α′-CoFe
functional: PBEsol
N(E) within ~0.4 eV of E<sub>F</sub>: 0.716 states/eV per atom
degree of spin polarisation around E<sub>F</sub>: -54.95 %
largest local magnetic moment (spin contribution): 2.736 μB
experimental value: ordered moment = 2.8 μB (for Fe, ordered alloy, approximate, neutron diffraction and magnetization)

columbite titania, neutral Vac<sub>O</sub> defect, calculated in a cell of 24 atoms
functional: HSE06
calculated largest spacing between adjacent energy levels near the Fermi level: 3.053 eV
calculated occupied-unoccupied gap: 0.915 eV
experimental value: TiO2 (Pbcn): band gap = 3.18 eV (powder, nanostructure, valence-loss EELS and UV-VIS diffuse reflectance)

MgPtHgSi (space group P6<sub>3</sub>mc, hexagonal), Al<sub>Hg</sub> defect, 1/8 substitution
functional: LDA
N(E) within ~0.4 eV of E<sub>F</sub>: 0.358 states/eV per atom

germanium oxide, (001) thin film, ~11 Å thick, outermost O replaced by S
functional: PBE
E<sub>vac</sub> − E<sub>CBM</sub>: 5.40 eV